DFT results

## orthorhombic HfIrSi₂ (space group No. 31)
AM05 results
volume per atom: 14.9 Å³/atom

## rhombohedral NiCN₂ (space group No. 166)
PBEsol0 results
magnetization M: 0.00 μB per atom

## NbNi2Sn (space group Fm-3m)
PET-OMat-S (machine-learned potential) results
remark: without LO-TO splitting
highest-frequency Γ mode without LO–TO splitting: 183 cm-1

## orthorhombic AuF₂ (space group No. 64), +2% uniaxial strain along [001]
r²SCAN+D3(BJ) results
remark: without LO-TO splitting
highest-frequency Γ mode without LO–TO splitting: 492 cm-1

## Co2HfGa (space group P4/mmm), +3% biaxial strain in the (001) plane, other dimensions held
BLYP results
computed band-gap energy: 0.00 eV

## HgRhNiIn (space group F-43m)
rVV10 results
remark: without LO-TO splitting
highest-frequency Γ mode without LO–TO splitting: 164 cm-1

## cubic Ag₃SO₄F (space group No. 215), at 16 GPa
PBEsol+D3(BJ) results
volume per atom: 11.5 Å³/atom

## rhombohedral Ge₄SSeTe₂ (space group No. 160), -1.5% biaxial strain in the (0001) plane, other dimensions held
DFT (PBEsol) results
frequency of the lowest Γ-point optical mode (negative values denote imaginary frequencies): 56.09 cm-1

## Ga4N3As (space group P3m1), -1.5% uniaxial strain along [1-100]
r2SCAN meta-GGA results
density of states N(E) averaged over approximately EF ± 0.2 eV: 0.095 states/eV per atom
strain energy: 1.758 meV/atom
uniaxial stress (+ tensile, − compressive): -2.734 GPa

## rhombohedral RuCo₃ (space group No. 166)
HSE06 hybrid DFT results
density of states N(E) averaged over approximately EF ± 0.2 eV: 0.414 states/eV per atom
DOS spin polarization near EF: -37.31 %
largest local magnetic moment (spin contribution): 2.075 Bohr magnetons

## In4As2NP (space group Cm), +3% uniaxial strain along [001]
DFT (PBEsol) results
remark: without LO-TO splitting
highest-frequency Γ mode without LO–TO splitting: 441 cm-1

## orthorhombic V₅Si (space group No. 65)
r²SCAN+SOC results
density of states N(E) averaged over approximately EF ± 0.2 eV: 0.838 states/eV per atom

## orthorhombic VWP₂ (space group No. 26)
HSE06 hybrid DFT results
ΔEf: -0.70 eV atom⁻¹

## tetragonal Fr₂K₂OCl₂ (space group No. 139)
DFT-LDA results
ΔEf: -1.75 eV atom⁻¹

## hexagonal NaAuI₂ (space group No. 194)
optB86b-vdW results
volume per atom: 40.1 Å³/atom

## cubic Nb₂CrMn (space group No. 225), -2% uniaxial strain along [001]
PET-OMat-S (machine-learned potential) results
frequency of the lowest Γ-point optical mode (negative values denote imaginary frequencies): 224.8 cm-1

## zinc blende MgS
r2SCAN meta-GGA results
isotropic Poisson ratio (VRH): 0.342
isotropic aggregate VP: 6.582 km s⁻¹
polycrystalline transverse sound velocity: 3.224 km s⁻¹
Debye temperature derived from elastic moduli: 381.4 K

## trigonal Cs₂SrMnBr₆ (space group No. 164)
DFT-LDA results
magnetization M: 0.50 μB per atom

## orthorhombic MgCdZn₂O₄ (space group No. 38)
r2SCAN meta-GGA results
lattice parameter a: 3.316 Å
cell parameter along the b axis: 7.840 Å
cell parameter along the c axis: 8.254 Å
mass density: 5.130 g/cm^3
average nearest-neighbor distance ⟨dNN⟩: 1.986 Å

## tetragonal Ni₂CuPb (space group No. 139)
PET-OMat-S (machine-learned potential) results
single-crystal elastic constant C44: 44.63 GPa
isotropic Poisson ratio (VRH): 0.383
isotropic aggregate VP: 3.871 km s⁻¹
polycrystalline transverse sound velocity: 1.683 km s⁻¹
Debye temperature derived from elastic moduli: 234.0 K

## monoclinic SrGe₂Br₆ (space group No. 12)
SOGGA results
mh* (harmonic average over directions): 1.157 m_e

## trigonal RhPtNiAl₃ (space group No. 156), -4.5% biaxial strain in the (0001) plane
r2SCAN meta-GGA results
volume per atom: 12.6 Å³/atom

## orthorhombic Ga₄AlAs₂Sb₃ (space group No. 44)
r2SCAN meta-GGA results
volume per atom: 26.4 Å³/atom

## monoclinic Pb₃Zn₂SeSTe₃ (space group No. 8)
PET-MAD-S 1.6 (machine-learned potential) results
ΔEf: -0.52 eV atom⁻¹

## tetragonal Ga₂Se₂Te (space group No. 109), -0.5% uniaxial strain along [001]
r²SCAN-L results
volume per atom: 28.9 Å³/atom
observed: unstrained Ga2Se2Te (I41md): volume 28.26 Å³/atom (diffraction)

## Ti2Pt2GeSi (space group P-4m2), -2.4% biaxial strain in the (001) plane
r2SCAN meta-GGA results
strain energy: 13.66 meV/atom
half-trace of the in-plane stress tensor (compression negative): -5.234 GPa

## trigonal LaYCu₂S₄ (space group No. 164), +1.5% biaxial strain in the (11-20) plane
DFT (PBEsol) results
remark: without LO-TO splitting
highest-frequency Γ mode without LO–TO splitting: 426 cm-1

## trigonal Hf₂Zr₂C (space group No. 164)
r2SCAN meta-GGA results
frequency of the lowest Γ-point optical mode (negative values denote imaginary frequencies): 56.88 cm-1

## tetragonal BaSrSb (space group No. 129)
WC results
density of states N(E) averaged over approximately EF ± 0.2 eV: 1.380 states/eV per atom

## trigonal Ga₂AlAs₃ (space group No. 156), at 4 GPa
GLLB-SC results
computed min. direct gap: 1.830 eV

## hexagonal Ca₇Be (space group No. 187)
DFT (PBEsol) results
ΔEf: 0.25 eV atom⁻¹

## AsOCl (space group P4/nmm)
rev-vdW-DF2 results
electron effective mass m*: 0.31 m_e